At the DFT (r2SCAN) level, AcRhO3 (actinium rhodium oxide) (Pnma) shows a bulk modulus K of 175 GPa. According to DFT (r2SCAN), PrCd3 intermetallic (Fm-3m) has a bulk modulus K of 62 GPa. At the DFT (r2SCAN) level, DyMo2Fe10 intermetallic (Immm) shows a bulk modulus K of 159 GPa. At the DFT (r2SCAN) level, B3RbSi (R-3m) shows a bulk modulus K of 83 GPa. According to DFT (r2SCAN), Ti5Si3 (pentatitanium trisilicide) (I4/mcm) has a bulk modulus K of 141 GPa. In experiments on Ti5Si3 (P63/mcm), the bulk modulus is 140 GPa (single crystal, Hill average of elastic constants measured by resonance). According to DFT (r2SCAN), PrCo2Al8 (Pbam) has a bulk modulus K of 111 GPa. According to r2SCAN+U, Cs2BaU2O7 (I4/mmm) has a bulk modulus K of 68 GPa. At the DFT (r2SCAN) level, NiRhAl2 (P4/mmm) shows a bulk modulus K of 194 GPa. At the DFT (r2SCAN) level, Ca9Sn3O2 (calcium tin oxide) (P-3m1) shows a bulk modulus K of 49 GPa. According to r2SCAN+rVV10, Co5K3Mg3O24Te4 (P312) (nonmagnetic calculation) has a bulk modulus K of 58 GPa. At the r2SCAN+rVV10 level, YGa(BO3)2 (C2) shows a bulk modulus K of 99 GPa. At the DFT (r2SCAN) level, Ta2Ni3CuGa2 intermetallic (Pn-3m) shows a bulk modulus K of 206 GPa. According to r2SCAN+D4, S (elemental sulfur) (P3121) has a bulk modulus K of 16 GPa. Measurements on S (orthorhombic, Fddd) find a bulk modulus of 7.7 GPa. According to DFT (r2SCAN), Th3Ga2S2 (thorium gallium sulfide) (Immm) has a bulk modulus K of 88 GPa. According to DFT (r2SCAN), Zr2Nb2Mn3 intermetallic (P6/mmm) has a bulk modulus K of 114 GPa. According to DFT (r2SCAN), GaTi3N2 (P63/mmc) has a bulk modulus K of 195 GPa.